DFT results

WSi2, (110) film, about 11 Å thick, with Mo for the outermost W by PBE => work function 4.08 eV
nickel monoaluminide, (11-20) film, around 8 Å thick, {110} surface in the parent cubic setting, substitutional Ga on the outermost Al sites by rev-vdW-DF2 => density of states within about 0.2 eV of the Fermi level 0.607 states/eV per atom
Nb2CN (Imm2, no. 44) by SevenNet-0 (machine-learned potential) => energy of formation -0.55 eV/atom
GeSi2N4 (P2_1/m, no. 11), germanium-site vanadium, 1-in-4 replacement by PBEsol => lattice constant a 7.776 Å, lattice constant b 2.970 Å, lattice constant c 7.804 Å, mean distance from the doped site to its 4 nearest neighbours 1.847 Å, change in volume per atom 0.681 %
Ge4S3Se5 (C2, no. 5) by GLLB-SC (remark: doubtful) => hole mass (harmonic mean over directions) 0.715 m_e
WTaS3Te (P3m1, no. 156) by PBE+D3(BJ) => lattice constant a 3.313 Å, lattice constant c 12.35 Å
CuAl6 (C2/m) by PBE => lattice constant a 8.948 Å, lattice constant b 4.000 Å, lattice constant c 6.213 Å
Ti2ZrN3 (P-3m1, no. 164), zirconium-site molybdenum, 1-in-4 replacement by PET-OMAD-S (machine-learned potential) => substitution energy 3.02 eV
hcp palladium(0001) surface (P6_3/mmc, no. 194), 9.1-Å-thick slab by PBEsol => mean distance to the nearest neighbour 2.719 Å, distance between the film's outermost nuclei 6.803 Å, shortest distance between two atoms 2.719 Å
Ti5Zr3N4 (Amm2, no. 38) by PET-OMat-S (machine-learned potential) => energy of formation -1.30 eV/atom
FeB-type TiSi (Pnma) by PBE (remark: doubtful: it includes the strain energy of another functional's geometry) => energy of formation -0.76 eV/atom; vs experiment: formation enthalpy = -39.2 kcal/mol (298 K)
NiPdCo(110) surface (I4mm, no. 107), 3.7-Å-thick slab by PBEsol => calculated band gap 0.00 eV
CsCl-type PdAl(110) surface, 8.6-Å-thick slab by PBE (remark: doubtful: it includes the strain energy of another functional's geometry) => surface energy 1.12 J/m2
SnSi2(100) surface (I4_1/amd, no. 141), H-terminated 6.1 Å slab by HSEsol => calculated band gap 1.52 eV
GaRu3 (P6_3/mmc, no. 194) by LDA => density of states within about 0.2 eV of the Fermi level 1.422 states/eV per atom
Zr2PdNiSn2 (R3m), neutral Pd-on-Zr antisite (10-fold site), 24-atom cell by PBEsol => mean outward shift of the defect site's first shell of neighbours -0.030 Å, largest shift of a host atom 0.117 Å
SnZrN2Cl2, sheet by HSE06 => ionization energy 7.81 eV
YGaN2 (P3m1) by PET-OMAD-S (machine-learned potential) => volume 14.6 Å³/atom
IrMn (P4/mmm) by MACE-MPA-0 (machine-learned potential) => volume 13.7 Å³/atom; vs experiment: volume = 13.53 Å³/atom (diffraction)
VTaC2 (P4/mmm, no. 123) by LDA (remark: doubtful: it includes the strain energy of another functional's geometry) => energy of formation -0.54 eV/atom
ScZn3 (P63/mmc), (0001) surface, 4.4 Å film by PBE (remark: doubtful) => density of states within about 0.2 eV of the Fermi level 1.103 states/eV per atom
ZrTi7N4 (Amm2), neutral Ti vacancy (site 3 of 4), 24-atom cell by PBE => mean outward shift of the defect site's first shell of neighbours 0.075 Å, largest shift of a host atom 0.100 Å
NaLiCl2 (P4/mmm) by PBEsol => mean electronic relative permittivity 2.764, long-wavelength refractive index (mean over directions) 1.663, birefringence (extraordinary less ordinary index) 0.000
rutile stannic oxide(100) surface (P4_2/mnm, no. 136), 11.9-Å-thick slab by CHGNet 0.3.0 (machine-learned potential) => surface energy 0.94 J/m2
Ta2ZrC3(001) surface (Immm, no. 71), 14.5-Å-thick slab by PBE => surface energy 3.64 J/m2
YIn2AlO6 (R3) by r2SCAN => mean electron mass 0.33 m_e
SnGeF4 (P2_1, no. 4), sheet, layer count 2 by r2SCAN+rVV10+SOC (remark: doubtful: it includes the strain energy of another functional's geometry) => cleavage energy 0.42 J/m2
GaAlO3 (R3m), neutral Al vacancy (6-fold site), 40-atom cell by PBEsol => mean outward shift of the defect site's first shell of neighbours 0.247 Å, largest shift of a host atom 0.267 Å
In6Te3Se2S, sheet by HSE06@PBE => calculated band gap 2.03 eV
Pb2HfRuO6 (P4/mmm) by MACE-MPA-0 (machine-learned potential) => volume 13.6 Å³/atom
Al2Ga3InP6 (C2, no. 5) by PBEsol => bulk modulus 82 GPa
Pt3PdGe2Si2 (Pm) by SCAN (remark: doubtful: it includes the strain energy of another functional's geometry) => energy of formation -0.68 eV/atom